Computed values

rubidium potassium copper antimonide Rb3K2CuSb2 in R-3m, no. 166, barium replacing rubidium (next to 3 Cu, 4 K, 4 Rb and 3 Sb), 1/12 substitution
functional: r²SCAN+D3(BJ)
calculated maximum gap around the Fermi energy: 1.360 eV
calculated HOMO-LUMO gap: 0.000 eV

strontium manganese fluoride SrMnF5 in C2/c, no. 15
functional: hybrid DFT (HSE06)
remark: not the ground state; doubtful
calculated maximum gap around the Fermi energy: 3.139 eV

Ga8Se3S5 in P3m1, neutral Se vacancy (site 2 of 3), 48-atom cell
functional: HSE06+D3
calculated maximum gap around the Fermi energy: 1.274 eV
calculated HOMO-LUMO gap: 1.274 eV

wurtz-stannite Ag2CdSiS4, tin replacing silicon, 1/4 substitution
functional: DD-r²SCANH
calculated maximum gap around the Fermi energy: 2.471 eV
calculated HOMO-LUMO gap: 2.471 eV
measured: undoped Ag2CdSiS4 (Pmn21): band gap 2.56 eV (powder, diffuse reflectance)

GaAl6Sb7 in R3m
functional: HISS
calculated maximum gap around the Fermi energy: 1.657 eV
calculated HOMO-LUMO gap: 1.657 eV

Ge5Si in P-1, no. 2
functional: DFT (PBEsol)
calculated maximum gap around the Fermi energy: 0.244 eV
calculated HOMO-LUMO gap: 0.244 eV

ZnGaNO in Pmc21, no. 26, neutral gallium-on-zinc antisite, 32-site supercell
functional: hybrid DFT (HSE06)
calculated maximum gap around the Fermi energy: 2.372 eV
calculated HOMO-LUMO gap: 0.000 eV

In2GaBP4 in Pm, As substituting for P (site 4 of 4), 1 in 16
functional: hybrid DFT (HSE06)
calculated maximum gap around the Fermi energy: 0.897 eV
calculated HOMO-LUMO gap: 0.897 eV